Calculated properties

DFT-r2SCAN predicts that Nb$_{2}$CuO$_{6}$ in P-1 has a theoretical energy band gap of 1.56 eV. When Nb2CuO6 (phase not stated) is measured, the band gap is 1.9 eV.
DFT-r2SCAN gives Cu$_{2}$Ba$_{2}$P$_{2}$Te$_{2}$O$_{13}$ in C2/c a theoretical energy band gap of 1.68 eV.
DFT-r2SCAN predicts that In$_{2}$CuAsS$_{2}$ in I-4m2 has a theoretical energy band gap of 0.00 eV.
r²SCAN+U predicts that Ni3Fe4(PO4)6 in P-1 has a theoretical energy band gap of 2.43 eV.
DFT-r2SCAN predicts that NbSbO$_{4}$ in Pnna has a theoretical energy band gap of 2.82 eV. As measured, NbSbO4 (Pna21) has a band gap of 3.12 eV (powder).
DFT-r2SCAN predicts that AlYb$_{2}$Si$_{2}$ in P4/mbm has a theoretical energy band gap of 0.00 eV. Experimentally, it has a band gap of 0 eV (a metal, no gap).
r²SCAN+rVV10 predicts that In$_{4}$CdAs$_{4}$Se in R3m has a theoretical energy band gap of 0.14 eV.
DFT-r2SCAN gives Al$_{2}$CTe in I-42d a theoretical energy band gap of 1.08 eV.
DFT-r2SCAN predicts that Ba$_{3}$Ge$_{6}$O$_{9}$N$_{4}$ in P3 has a theoretical energy band gap of 3.73 eV.
DFT-r2SCAN predicts that beta-SnF$_{2}$ has a theoretical energy band gap of 3.66 eV.
r²SCAN+U predicts that O3-CrKO$_{2}$ has a theoretical energy band gap of 3.22 eV.
DFT-r2SCAN predicts that TiBa$_{2}$Ge$_{2}$O$_{8}$ in P4bm has a theoretical energy band gap of 4.50 eV.
DFT-r2SCAN predicts that La$_{4}$K$_{5}$Si$_{4}$O$_{16}$F in I-4 has a theoretical energy band gap of 5.56 eV.
r²SCAN+rVV10 gives C$_{6}$H$_{8}$N$_{2}$NiO$_{4}$S in Cmcm a theoretical energy band gap of 2.42 eV.
DFT-r2SCAN gives ScZn$_{2}$SbO$_{6}$ in R3 a theoretical energy band gap of 3.35 eV.
DFT-r2SCAN predicts that RuBi$_{12}$O$_{20}$ in I23 has a theoretical energy band gap of 1.12 eV.